Calculated properties

With B3LYP, we obtain for ferroelectric LiNbO3 [R3c] (remark: of the electrons alone, at long wavelengths) a refractive index n of 2.13 and an optical anisotropy Δn of 0.0671. Experiment gives it a refractive index of 2.3 (at 488 nm, 298 K) and a size of the birefringence of 0.0898 (single crystal, at 650 nm).
With HSE, we obtain for NaCl-type YbS (remark: of the electrons alone, at long wavelengths) a refractive index n of 2.50 and an optical anisotropy Δn of 0.000.
Calculations on B2 CsBr with LDA (remark: of the electrons alone, at long wavelengths) yield a refractive index n of 1.84 and an optical anisotropy Δn of 0.000. As measured, it has a refractive index of 1.6971 (at 589 nm, 297 K).
With PBE+D3, we obtain for ZnBaF₄ [No. 36] (remark: of the electrons alone, at long wavelengths) a refractive index n of 1.58 and an optical anisotropy Δn of 0.0385. In the lab, it shows a refractive index of 1.5214 (at 589 nm, greatest principal value).
Calculations on calciotantite (Ta₄CaO₁₁) with r²SCAN0 (remark: of the electrons alone, at long wavelengths) yield a refractive index n of 2.04 and an optical anisotropy Δn of 0.0506.
Calculations on stibnite Sb2S3 [Pnma] (on the r2SCAN+rVV10 structure) with GGA-PBEsol (remark: on the structure from r²SCAN+rVV10, of the electrons alone, at long wavelengths) yield a refractive index n of 3.58 and an optical anisotropy Δn of 0.971. In experiments on it, the refractive index is 3.308 (at 1550 nm, crystalline state, ellipsometry) and the size of the birefringence is 0.22 (stibnite, single crystal, at 656 nm, difference of two measured principal indices).
Calculations on KI [Fm-3m] with GGA-PBEsol (remark: of the electrons alone, at long wavelengths) yield a refractive index n of 1.72 and an optical anisotropy Δn of 0.000. Measurements on KI (Fm-3m) find a refractive index of 1.677 (rock-salt).
Calculations on β-Ga₂O₃ [No. 12] (crystal structure from r2SCAN with D4 dispersion) with r²SCAN (remark: of the electrons alone, at long wavelengths) yield a refractive index n of 1.94 and an optical anisotropy Δn of 0.0321. Measurements on it find a refractive index of 1.92 (at 589 nm).
With HSE, we obtain for α-BiB₃O₆ [No. 5] (remark: of the electrons alone, at long wavelengths) a refractive index n of 1.76 and an optical anisotropy Δn of 0.156. In the lab, it shows a refractive index of 1.9518 (at 589 nm, greatest principal value).
Calculations on rhombohedral B4C [R-3m] with r²SCANh (remark: of the electrons alone, at long wavelengths) yield a refractive index n of 2.72 and an optical anisotropy Δn of 0.265. Measurements on it find a refractive index of 3.231 (trigonal, at 589 nm).
Calculations on KTP-type KTiO₅As with PBE0 (remark: of the electrons alone, at long wavelengths) yield a refractive index n of 1.78 and an optical anisotropy Δn of 0.0831. When it is measured, the size of the birefringence is 0.0863 (at 1064 nm).
With r²SCAN, we obtain for NbSmO₄ [No. 15] (r2SCAN+rVV10 optimized structure) (remark: of the electrons alone, at long wavelengths) a refractive index n of 2.12 and an optical anisotropy Δn of 0.111.
Calculations on MgTe₂O₅ [No. 60] with revPBE (remark: of the electrons alone, at long wavelengths) yield a refractive index n of 2.06 and an optical anisotropy Δn of 0.126.
With BLYP, we obtain for stibiocolumbite (NbSbO₄) (remark: of the electrons alone, at long wavelengths) a refractive index n of 2.36 and an optical anisotropy Δn of 0.0519. Experiment gives it a refractive index of 2.46 (stibiocolumbite, at 589 nm, greatest principal value).
With GGA-PBEsol, we obtain for pyrite FeS₂ (at the r2SCAN geometry) (remark: on the structure from r²SCAN, of the electrons alone, at long wavelengths) a refractive index n of 4.58 and an optical anisotropy Δn of 0.000. When it is measured, the refractive index is 2.5 (pyrite type, at 496 nm).
With r²SCAN with spin-orbit coupling, by independent particles and with the shift to HSE06's gap, at 589 nm, we obtain for B3 BeTe (at the r2SCAN geometry) a refractive index n of 2.73 and an optical anisotropy Δn of 0.000. When BeTe (F-43m) is measured, the refractive index is 2.65 (at 589 nm).
Calculations on alpha-NbO₂ with PBE0 (remark: of the electrons alone, at long wavelengths) yield a refractive index n of 2.58 and an optical anisotropy Δn of 0.298.
With r²SCAN+D3, we obtain for cubic SnMg₂ (remark: of the electrons alone, at long wavelengths) a refractive index n of 3.85 and an optical anisotropy Δn of 0.000. When SnMg2 (Fm-3m) is measured, the refractive index is 3.94.
With r²SCAN with independent particles and G0W0's gap, at long wavelengths, we obtain for LiF [Fm-3m] (on the r2SCAN structure) a refractive index n of 1.34 and an optical anisotropy Δn of 0.000. Experiment gives LiF (Fm-3m) a refractive index of 1.36 (at 3500 nm).
With PBE0, we obtain for AlNdO₃ perovskite [No. 167] (remark: of the electrons alone, at long wavelengths) a refractive index n of 2.01 and an optical anisotropy Δn of 0.0268.
Calculations on FeBr₂ [No. 164] (crystal structure from r2SCAN with D4 dispersion) with HSE (remark: on the structure from r²SCAN+D4, of the electrons alone, at long wavelengths) yield a refractive index n of 1.98 and an optical anisotropy Δn of 0.221.
Calculations on perovskite FeErO₃ with PBEsol+U (remark: of the electrons alone, at long wavelengths, on the crystal relaxed again in that, with a U of 3.5 eV on Fe) yield a refractive index n of 2.53 and an optical anisotropy Δn of 0.0878.
Calculations on thortveitite-type Mn₂P₂O₇ [No. 12] with PBE+U (remark: of the electrons alone, at long wavelengths) yield a refractive index n of 1.76 and an optical anisotropy Δn of 0.0329. Measurements on it find a refractive index of 1.695 (at 589 nm).
With GGA-PBE, we obtain for Ca₄GdO₁₀B₃ [No. 8] (remark: of the electrons alone, at long wavelengths) a refractive index n of 1.80 and an optical anisotropy Δn of 0.0355. Measurements on Ca4GdO10B3 (Cm) find a size of the birefringence of 0.033 (single crystal, at 1064 nm).
With r²SCAN+D3, we obtain for B1 MgO (remark: of the electrons alone, at long wavelengths) a refractive index n of 1.73 and an optical anisotropy Δn of 0.000. In experiments on it, the refractive index is 1.73 (periclase, single crystal, visible).
Calculations on Ba3Sr2Ti5O15 [C2/m] with revPBE (remark: of the electrons alone, at long wavelengths) yield a refractive index n of 2.56 and an optical anisotropy Δn of 0.00310. When Ba0.6Sr0.4TiO3 (alloy, Pm-3m) is measured, the refractive index is 2.25 (film, at 800 nm, Mn-doped).
With r²SCAN with independent particles and r²SCAN's gap, at long wavelengths, we obtain for zinc blende ZnS [No. 216] (at the r2SCAN geometry) a refractive index n of 2.37 and an optical anisotropy Δn of 0.000. Measurements on it find a refractive index of 2.35 (sphalerite, at 589 nm). Measurements on ZnS (wurtzite, P63mc) find a size of the birefringence of 0.004 (single crystal, at 1400 nm).
Calculations on wolframite WNiO₄ with LDA (remark: of the electrons alone, at long wavelengths) yield a refractive index n of 3.76 and an optical anisotropy Δn of 0.650.
With BLYP, we obtain for orthorhombic FeGdO₃ (remark: of the electrons alone, at long wavelengths) a refractive index n of 3.43 and an optical anisotropy Δn of 0.165.
Calculations on Sr2CuO2Cl2 [I4/mmm] (on the r2SCAN+U structure) with HSE (remark: on the structure from r²SCAN+U, of the electrons alone, at long wavelengths) yield a refractive index n of 1.93 and an optical anisotropy Δn of 0.142.
Calculations on delafossite CuAlO2 [R-3m] (on the r2SCAN structure) with GGA-PBEsol (remark: on the structure from r²SCAN, of the electrons alone, at long wavelengths) yield a refractive index n of 2.40 and an optical anisotropy Δn of 0.358.
With BLYP, we obtain for beryllonite (NaBePO4) [P21/c] (remark: of the electrons alone, at long wavelengths) a refractive index n of 1.57 and an optical anisotropy Δn of 0.00998. Experimentally, it has a refractive index of 1.558 (beryllonite, at 589 nm, monoclinic mineral) and a size of the birefringence of 0.009 (beryllonite, single crystal, at 589 nm).